Simulation summary

| Compound | Symmetry | Case | Method | Remark | Result | lab value |
|---|---|---|---|---|---|---|
| Ga4Sb2SeSn | I-42m | temperature: 600, carriers: electrons, doping: 19 | strained cells' stresses (r2SCAN+rVV10) | - | P-wave modulus (AMSET input) 95 GPa | - |
| Ag15Na2Sr2 | R-3m | - | PBEsol | - | G 28 GPa; Young's modulus E 75 GPa | - |
| La2Al7 | C2/m | (112) surface | r²SCAN | - | work function φ 3.75 eV | - |
| AsGa3Se2Te | Cm | (2 0 1) surface | r2SCAN+rVV10 | - | surface energy γ 0.61 J/m^2 | - |
| NiRh2 | Immm | - | r²SCAN | - | G 114 GPa; Young's modulus E 295 GPa | - |
| Co12Mn5Y2 | R-3m | j: 1.1, double counting: fixed, bands: r2scan, kelvin: 600 | r2SCAN+DMFT at 600 K with J = 1.1 eV and a fixed double counting | - | change in resistivity ρ on lowering the assumed scattering rate from Γ to Γ/10 3 %; paramagnetic PF (DMFT, 600 K) 0.4 μW/(cm K²); paramagnetic-state electron thermal conductivity at 600 K from dynamical mean-field theory 11.0 W/(m·K) | - |
| Ag3Cu3P2S8 | P1 | - | r2SCAN+rVV10 | - | aa component of the lattice thermal conductivity tensor at 300 K (BTE with r2SCAN force constants) 0.57 W/(m·K); b-axis κl at T = 300 K obtained by solving the BTE with the r²SCAN functional 0.51 W/(m·K); c-axis lattice thermal conductivity at 300 K from the Boltzmann transport equation with r2SCAN 0.61 W/(m·K); phonon MFP at 50% of cumulative κL at 300 K from the Boltzmann transport equation with r2SCAN 19.7 nm; κL (avg., isotopically pure, 300 K, r2SCAN-BTE) 0.56 W/(m·K); four-phonon scattering fraction for heat-carrying modes at 300 K from the Boltzmann transport equation with r2SCAN 22.3 % | - |
| Nb2S | C2/m | - | r²SCAN | - | ρ 6.83 g/cm^3; energy relative to competing phases 16 meV/atom; cohesive energy per atom 6.05 eV atom⁻¹; density of states at the Fermi level 0.55 per eV per atom | - |
| Sc3Se3Te | I4132 | - | r2SCAN, from the optical spectrum | - | ωp,intra 2.33 eV | - |
| O9Sr2V3 | Cc | gap: HSE06, wavelength: 193, period: 100, width: 30, height: 200 | Meep, on r2SCAN+U with the gap of HSE06 | - | WGP ER (λ = 193 nm) 49.3 dB; wire-grid polarizer transmittance at 193 nm 18 % | - |
| Al6Ti7 | R-3m | - | r²SCAN | - | ρ 3.86 g/cm^3; energy relative to competing phases 69 meV/atom; cohesive energy per atom 4.53 eV atom⁻¹; density of states at the Fermi level 0.59 per eV per atom | - |
| ordered Mg0.25Cd0.25Zn0.5Te | I-4 | temperature: 900, bands: hse06, carriers: holes, doping: 19 | AMSET without the carriers' screening of phonons (r2SCAN's bands fitted to HSE06's, with spin-orbit coupling) | - | thermoelectric power from AMSET for 10¹⁹ holes/cm³ at 900 K 441 μV/K; (S²σ)_max for hole doping (AMSET, T = 900 K) 15.8 μW/(cm K²); peak thermoelectric power factor (PF) for holes along the most favorable axis calculated with AMSET at 900 K 16.1 μW/(cm K²); ratio of the maximum p-type power factor along the best axis to the worst-axis power factor at the same carrier concentration (AMSET, 900 K) 1.1; ZT_max (p-type, T = 900 K, κph assumed) 0.84 | - |
| ordered In0.5Al0.5P | P-4m2 | - | G₀W₀@r2SCAN (with r2SCAN's spin-orbit coupling added) | - | calculated minimum direct band gap (G0W0+SOC) 2.60 eV; calculated G0W0+SOC direct–fundamental gap difference 0.20 eV | - |
| LaN2Th | R-3m | - | r²SCAN | - | G 80 GPa; Young's modulus E 204 GPa | - |
| NiAuGa4 | P4/mmm | (100) surface, no spin | r²SCAN | - | work function φ 4.55 eV | - |
| Ti2MoCu | Fm-3m | - | r2SCAN, quasi-harmonic to first order | - | average linear CTE at 300 K (r2SCAN) 8.4 ppm/K; mean linear CTE (300–1000 K, r2SCAN) 9.0 ppm/K; r2SCAN Grüneisen parameter γ at 300 K 1.56; isochoric temperature derivative of pressure at 300 K from r2SCAN 4.11 MPa/K | - |
| Ga3O7SrY | Cmm2 | (1 1 0) surface | r2SCAN+rVV10 | - | surface energy γ 1.63 J/m^2 | - |
| TaGa3 | I4/mmm | - | r²SCAN | - | current spin polarisation (positive for majority spin) 0.00 %; minimum plasma frequency over all directions 2.36 eV; ħω_p (largest principal component) 2.41 eV; resistivity–MFP product 44.8 10⁻¹⁶ Ω m²; product of bulk resistivity and mean free path along the most favourable axis 38.8 10⁻¹⁶ Ω m²; product of bulk resistivity and mean free path along the least favourable axis 48.5 10⁻¹⁶ Ω m² | - |
| AgLaOS | P4/nmm | - | Boltzmann equation in r2SCAN | - | mean relative phonon linewidth at 300 K (BTE, r2SCAN) 12.76 % | - |
| hexagonal CaLi2 | - | spin-orbit: if heavy | r²SCAN | - | r2SCAN resistivity of a square wire of width 8 nm at 300 K, including any spin-orbit correction 20.9 μΩ·cm | - |
| Mo4Nb3Ti2 | P-3m1 | (10-10) surface | r2SCAN+rVV10 | - | work function φ 3.90 eV | - |
| CaGa10O16 | R3m | temperature: 300, grain: 20, mass of: Ca, mass: 24.3 | Boltzmann equation in r2SCAN, with Ca's mass set to 24.3 | - | orientationally averaged lattice thermal conductivity κ_lat with boundary scattering in 20 nm grains and the mass of one element changed (r²SCAN-BTE, T = 300 K) 2.11 W/(m·K) | - |
| alpha-cristobalite O2Si | - | - | r2SCAN+rVV10 | - | ρ 2.47 g/cm^3; energy relative to competing phases 16 meV/atom; cohesive energy per atom 6.54 eV atom⁻¹ | density = 2.3 g/cm³ (cristobalite, listed as specific gravity), cohesive energy = 1855.3 kJ/mol, or 6.4095 eV per atom (α-cristobalite, 298 K, enthalpy of atomisation from thermochemical data) |
| AgAsO3 | R-3 | - | r²SCAN | - | net magnetization 0.00 μB/atom | - |
| Ho2S2Se | Fddd | temperature: 300 | HSE06 | - | κL along c at 300 K (HSE06, phonon BTE) 2.94 W/(m·K) | - |
| Mo2O5 | I-4 | - | HSE06 | - | ρ 4.96 g/cm^3; energy relative to competing phases 44 meV/atom | - |
| Ag2CdSSiTe3 | Cm | (0 1 0) surface | r2SCAN+rVV10 | perhaps lowered by a distortion | surface energy γ 0.50 J/m^2 | - |
| CaIn4Rh | Pmma | (0 0 1) surface | r²SCAN | - | surface energy γ 0.86 J/m^2 | - |
| MgZn3S4 | P-43m | - | HSEsol | - | calculated direct band gap 3.50 eV; ρ 3.61 g/cm^3; energy relative to competing phases 26 meV/atom | Zn0.75Mg0.25S (alloy, P63mc): band gap = 3.95 eV (film, 300 K, optical transmission) |
| Hf3Te | Pm-3m | - | r²SCAN | - | ρ 12.92 g/cm^3; energy relative to competing phases 276 meV/atom; cohesive energy per atom 5.50 eV atom⁻¹; density of states at the Fermi level 0.85 per eV per atom | - |
| ordered Mg0.5Cd0.5Se | P-4m2 | - | r²SCAN | - | phonon thermal conductivity κph in the direction where it is highest, from the Boltzmann equation with r2SCAN at 300 K 8.09 W/(m·K); r2SCAN isotope effect P = (κ_pure − κ_nat)/κ_nat on the lattice thermal conductivity at 300 K 3.6 % | - |
| Ag4Ga | I4/m | - | anisotropic Eliashberg theory in r2SCAN | - | anisotropic Eliashberg Tc (r2SCAN, with any spin-orbit correction) 0.3 K | - |